Crystal	Space group	System	Functional	Remark	Result	experiment
zirconium germanate (ZrGeO4)	I41/amd	-	SevenNet-l3i5+D3(BJ) (machine-learned potential)	without LO-TO splitting	highest-frequency Γ mode without LO–TO splitting 862 1/cm	ZrGeO4 (I41/a): highest zone-centre phonon 802 cm⁻¹ (powder, Raman spectroscopy)
intermetallic Mg9InSn2	P4/mmm	neutral H interstitial (H_i), supercell of 24 atoms	mBEEF	doubtful	DOS near E_F (about ±0.4 eV) 0.343 states/eV per atom	-
intermetallic Ta2Nb9	C2/m	(001) slab, 18.6 Å thick film	GGA-PBEsol	-	surface energy 2.78 J/m2	-
BaO12Ru2SrTe2	C2	-	SevenNet-l3i5 (machine-learned potential)	-	aggregate shear-wave velocity V_S 2.433 km s⁻¹; Debye temperature from elastic wave velocities 327.3 K	-
Rh2ZnGe	P4/mmm	(110) surface, 8.5 Å film	r²SCAN+D3(BJ)-ATM	-	vacuum work function 4.79 eV	-
Br6GeTlY	P312	neutral native Tl interstitial (Tl_i), supercell of 27 atoms	r²SCAN	-	total magnetization of the cell 1 Bohr magnetons; largest local spin magnetic moment μ_spin 0.251 Bohr magnetons	-
Y3PSe2	-	(10-10) film, about 14 Å thick ({211} on the underlying cubic axes)	HISS	-	DOS near E_F (about ±0.2 eV) 0.299 states/eV per atom	-
Ti3SnC (titanium tin carbide)	Pm-3m	-	HSEsol	-	theoretical band-gap energy 0.00 eV	-
intermetallic Pd7Au5	C2/m	-	EAM (force field)	-	incompressibility 176 GPa	-
KTiS2 (potassium titanium sulfide)	R3m	(11-20) slab, 5.3 Å thick film	GGA-PBEsol	-	surface energy 0.44 J/m2	-
intermetallic CrRh3	Pm-3m	(111) slab, 6.5 Å thick film	r²SCAN	-	mean nearest-neighbor separation 2.627 Å; film thickness (nucleus to nucleus) 4.311 Å; shortest nearest-neighbor distance 2.615 Å	-
intermetallic ScZr8	P6/mmm	(10-10) slab, 22.3 Å thick film	LDA	doubtful: it includes the strain energy of another functional's geometry	surface energy 2.13 J/m2	-
HfNbSnS6 (hafnium niobium tin sulfide)	P312	sheet, thickness 1 layer	r²SCAN+D3(BJ)	-	vacuum work function 5.77 eV	-
Sr2MgP2 (strontium magnesium phosphide)	Cmc21	-	r²SCAN	-	electron effective mass m* 0.39 m_e	-
CaSn2O4 (calcium tin oxide)	Imma	As dopant on a Sn site (As_Sn) (2-fold site), dopant: As, 25%	PBEsol+D3(BJ)	-	total magnetization of the cell 1 Bohr magnetons; largest local spin magnetic moment μ_spin 0.345 Bohr magnetons	-
AlH6IO4	C2/c	Ga dopant on an Al site (Ga_Al), 1-in-4 replacement	GGA-PBEsol	-	theoretical largest energy gap near the Fermi level 4.285 eV; theoretical electronic gap between occupied and empty levels 4.285 eV	-
D022 vanadium trialuminide	I4/mmm	W dopant on an Al site (W_Al) (site 2 of 2), dopant: W, 3.7%	r²SCAN	-	a-axis lattice constant 3.767 Å; lattice parameter c 8.197 Å; mean dopant–neighbour distance over the 12 closest atoms 2.722 Å; volumetric strain based on volume per atom 0.687 %	-
K2HSBr	P21/m	(010) surface, 7.2 Å film	HSE	-	E_vac − E_CBM 1.53 eV	-
intermetallic Mg9LaRh3	P-1	neutral antisite Rh on the Mg sublattice (Rh_Mg) (next to 8 Mg and 2 Rh), 26 atoms per supercell, pure elements as reference	r²SCAN	-	formation enthalpy -0.76 eV	-
Pd6TeS5	R32	-	HSE	-	E_f -0.23 eV per atom	-
KSO4	P-1	neutral O vacancy (site 3 of 4), 24-atom cell, from the pure elements	LAK	doubtful: it includes the strain energy of another functional's geometry	formation enthalpy 2.54 eV	-
intermetallic Sc3Ru2Pt	P4/mmm	(101) slab, 12.2 Å thick film	r²SCAN+SOC	doubtful: it includes the strain energy of another functional's geometry	surface energy 2.19 J/m2	-
BaNiRuGe2 (barium nickel ruthenium germanide)	I-4m2	Mn dopant on a Ru site (Mn_Ru), 1-in-5 replacement	r²SCAN	-	a-axis lattice constant 4.067 Å; lattice parameter c 12.49 Å; mean dopant–neighbour distance over the 4 closest atoms 2.313 Å; volumetric strain based on volume per atom -0.777 %	-
B1 silver fluoride	-	-	r²SCAN	-	a-axis lattice constant 4.919 Å; theoretical density 7.079 g cm⁻³; mean nearest-neighbor separation 2.460 Å; average nearest-neighbor distance around Ag (CN = 6) 2.460 Å	a = 4.92 Å (cF8), density 7.076 g/cm³ (293 K)